formula & space group & system & method & remark & result & measured \\
\hline
SrLaCu2P2 & P-3m1 & - & HSE & - & calculated band gap 0.00 eV & - \\
ScSO & Cmce, #64 & - & GGA-PBEsol & doubtful & relative permittivity ε$_r$ (electronic contribution, averaged over directions) 8.641; mean long-wavelength refractive index 2.939 & - \\
Sr$_4$BaZn & P4/mmm, #123 & - & r²SCAN & - & average DOS within approximately ±0.4 eV of the Fermi level 1.176 states/eV per atom; maximum zone-centre phonon frequency ω$_{max}$ of the modelled cell 110.3 cm-1 & - \\
CdAs$_2$ & I4$_1$22, #98 & +1.6% uniaxial strain along [001] & r²SCAN & without LO-TO splitting & highest-frequency Γ mode without LO–TO splitting 254 cm-1 & - \\
MgZn$_3$S$_2$Se$_2$ & Pm, #6 & - & LDA & - & formation energy from the elements -0.89 eV/atom & - \\
InGaSbP & P4/nmm & on the lattice of InGaSbAs & HISS & - & calculated band gap 0.00 eV & - \\
zinc-blende CuO & - & - & HISS & - & mean atomic volume 11.0 Å3/atom & CuO (C2/c): volume = 10.13 Å³/atom (diffraction) \\
BaPdBiO$_6$ & P312, #149 & - & GGA-PBEsol & - & average DOS within approximately ±0.2 eV of the Fermi level 0.963 states/eV per atom; Hill shear modulus 29.06 GPa; Young's modulus (Voigt–Reuss–Hill average) 78.16 GPa; elastic stiffness coefficient c$_{11}$ 154.3 GPa; elastic stiffness coefficient c$_{12}$ 95.18 GPa; elastic stiffness coefficient c$_{13}$ 53.74 GPa & - \\